According to SevenNet-0 (machine-learned potential), Zr4HfC2N3 [I4/mmm, No. 139] has an enthalpy of formation of -1.44 eV atom⁻¹. At the DFT (PBEsol) level, rock-salt indium nitride (Pmmn before relaxation) (remark: doubtful: it includes the strain energy of another functional's geometry) shows an enthalpy of formation of 0.13 eV atom⁻¹. Experimentally, InN (wurtzite, P63mc) has a formation enthalpy of -17.6 kJ/mol (298 K). At the LAK level, lanthanum yttrium oxide (LaYO3) [P3m1, No. 156] (remark: doubtful: it includes the strain energy of another functional's geometry) shows an enthalpy of formation of -3.79 eV atom⁻¹. At the PBE+U level, KNa2VO3 [Pnma, No. 62] shows an enthalpy of formation of -1.93 eV atom⁻¹. At the DFT (PBE) level, Zr3Mn2Ge6 [Pmmn] shows an enthalpy of formation of -0.45 eV atom⁻¹. At the DFT (PBEsol) level, MnFePtAl [F-43m, No. 216] shows an enthalpy of formation of -0.41 eV atom⁻¹. According to DFT (PBE), YHfFe2Co2 [Imm2, No. 44] has an enthalpy of formation of -0.21 eV atom⁻¹. At the DFT (PBE) level, Zr2SSe3 [P-3m1] (remark: doubtful: it includes the strain energy of another functional's geometry) shows an enthalpy of formation of -1.23 eV atom⁻¹. According to PBE+D3, CsPbClBr2 [P4/mmm, No. 123] has an enthalpy of formation of -1.75 eV atom⁻¹. According to PET-OMAD-S (machine-learned potential), ordered Al0.75Ga0.25P [P-43m, No. 215] has an enthalpy of formation of -0.52 eV atom⁻¹. According to r2SCAN+rVV10, Ba2BiTaO6 [C2/m] (remark: doubtful: it includes the strain energy of another functional's geometry) has an enthalpy of formation of -2.87 eV atom⁻¹. According to PBE+U, GdNdNi12P7 [P-6, No. 174] has an enthalpy of formation of -0.76 eV atom⁻¹. According to MACE-MPA-0 (machine-learned potential), ordered IrSi0.25Ge0.75 [I4mm, No. 107] has an enthalpy of formation of -0.19 eV atom⁻¹. At the PET-OMAD-S (machine-learned potential) level, ordered Si2.5Ge0.5P4 [Pm, No. 6] shows an enthalpy of formation of 0.06 eV atom⁻¹. According to SevenNet-0 (machine-learned potential), ordered Zr0.25Hf0.75O2 [Pmm2, No. 25] has an enthalpy of formation of -3.39 eV atom⁻¹. At the DFT (r2SCAN) level, Rb2LiLuCl6 [R-3m, No. 166] shows an enthalpy of formation of -2.39 eV atom⁻¹. At the DFT (PBE) level, Cs2TaVS6 [Fm-3m] shows an enthalpy of formation of -0.81 eV atom⁻¹. According to optB88-vdW, GeTe3S [Cm, No. 8] (remark: doubtful: it includes the strain energy of another functional's geometry) has an enthalpy of formation of -0.01 eV atom⁻¹. According to DFT-LDA, hafnium silicate (HfSiO4) [P63mc, No. 186] (remark: doubtful: it includes the strain energy of another functional's geometry) has an enthalpy of formation of -3.34 eV atom⁻¹. In experiments on HfSiO4 (I41/amd), the formation enthalpy is -3.542 eV/atom (powder, 298 K, drop solution calorimetry). According to SevenNet-l3i5 (machine-learned potential), LaCo2C2 [I4/mmm, No. 139] has an enthalpy of formation of -0.22 eV atom⁻¹. According to DFT (PBEsol), Au3Cd2 [C2/m, No. 12] has an enthalpy of formation of -0.16 eV atom⁻¹. According to rev-vdW-DF2, PbZnSiSe4 [I-4, No. 82] (remark: doubtful: it includes the strain energy of another functional's geometry) has an enthalpy of formation of -0.39 eV atom⁻¹. At the revPBE level, Mo2WSe9 [P-3m1] (remark: doubtful: it includes the strain energy of another functional's geometry) shows an enthalpy of formation of 0.23 eV atom⁻¹. At the DFT-LDA level, VO2(B) [C2/m] shows an enthalpy of formation of -2.82 eV atom⁻¹. Experimentally, VO2 (α) has a formation enthalpy of -714.1 kJ/mol (298 K). At the MACE-MPA-0 (machine-learned potential) level, mercurous nitrate (HgNO3) [R3m, No. 160] (remark: doubtful: it relaxed to a cell whose proportions differ from the given one's by over 8%) shows an enthalpy of formation of -0.37 eV atom⁻¹. According to DFT (PBE), Pb2TiSnO6 [Pmm2, No. 25] has an enthalpy of formation of -1.82 eV atom⁻¹. According to DFT (PBE), ordered Mg0.75Hg0.25S0.5Se0.5 [Pmm2, No. 25] has an enthalpy of formation of -1.03 eV atom⁻¹. At the PET-OMAD-S (machine-learned potential) level, In3Ga2AlN6 [P3m1] shows an enthalpy of formation of -0.37 eV atom⁻¹. According to MS2, AgIn4 [Ccce, No. 68] (remark: doubtful: it includes the strain energy of another functional's geometry) has an enthalpy of formation of 0.02 eV atom⁻¹. At the DFT (PBEsol) level, LiPdGaCl6 [P-31c] shows an enthalpy of formation of -0.97 eV atom⁻¹. According to MACE-MPA-0 (machine-learned potential), TaIrAl2 [I-4m2] has an enthalpy of formation of -0.45 eV atom⁻¹. According to DFT (r2SCAN), Nb4V2C3 [C2/m, No. 12] has an enthalpy of formation of -0.55 eV atom⁻¹.